WC predicts that CaLiSn (I4/mmm) has a volume per atom of 25.6 A^3/atom.
BEEF-vdW predicts that Ir2BiSbP2 (P21) has a volume per atom of 19.9 A^3/atom.
r2SCAN gives SrCo2O3 (Cmmm) a volume per atom of 13.0 A^3/atom.
PBEsol gives CsInBr2 (R-3m) (+0.75% biaxial strain in the (0001) plane) a volume per atom of 40.3 A^3/atom.
MACE-MPA-0 (machine-learned potential) predicts that Cs2HgBr3Cl (Cm) has a volume per atom of 41.5 A^3/atom.
LDA gives Rb2CdO2 (I4/mmm) a volume per atom of 22.1 A^3/atom.
rSCAN predicts that Ru3Al5 (P-6m2) has a volume per atom of 14.5 A^3/atom.
r²SCAN+SOC gives Y2ScGaN4 (Pmmm) a volume per atom of 12.8 A^3/atom.
r2SCAN predicts that Hg6S5Se (P3m1) has a volume per atom of 26.6 A^3/atom.
MACE-MPA-0 (machine-learned potential) predicts that ZnGeO3 (R-3c) has a volume per atom of 11.6 A^3/atom.
SevenNet-l3i5 (machine-learned potential) predicts that Cu3Ti-type Cu3Sn (-0.8% biaxial strain in the (001) plane) has a volume per atom of 14.4 A^3/atom. In the lab, unstrained Cu3Sn (Pmmn) shows a volume of 14.05 Å³/atom (diffraction).
LDA gives ZrTiNi2Ge4 (P4mm) a volume per atom of 14.6 A^3/atom.
PBEsol predicts that TiNb2Mo (Fm-3m) has a volume per atom of 16.4 A^3/atom.
r2SCAN gives Ta8SiC3 (P-3m1) a volume per atom of 14.8 A^3/atom.
PBEsol predicts that Ta5V (P4/mmm) has a volume per atom of 16.9 A^3/atom.
HSE06 predicts that In5GaS8 (I-4) (at 4 GPa) has a volume per atom of 21.5 A^3/atom.
HISS gives Ga4N2PAs (I-42m) a volume per atom of 15.6 A^3/atom.
PBE0+SOC predicts that Ga7Sb5As2 (R3m) (at 2 GPa) has a volume per atom of 26.3 A^3/atom.
AM05 predicts that Pb2CaSnTe4 (P2/m) has a volume per atom of 32.8 A^3/atom.
r2SCAN predicts that inverse perovskite Ti3InN (-1% biaxial strain in the (001) plane) has a volume per atom of 14.7 A^3/atom.
PBEsol gives ZnNiO2 (Pmmm) a volume per atom of 9.2 A^3/atom.
PBEsol predicts that Sc4Te5S (P-1) has a volume per atom of 26.8 A^3/atom.
r2SCAN predicts that NaGaSi (P63/mmc) has a volume per atom of 22.6 A^3/atom.
PBEsol predicts that Hf2PdSi2 (Immm) has a volume per atom of 16.2 A^3/atom.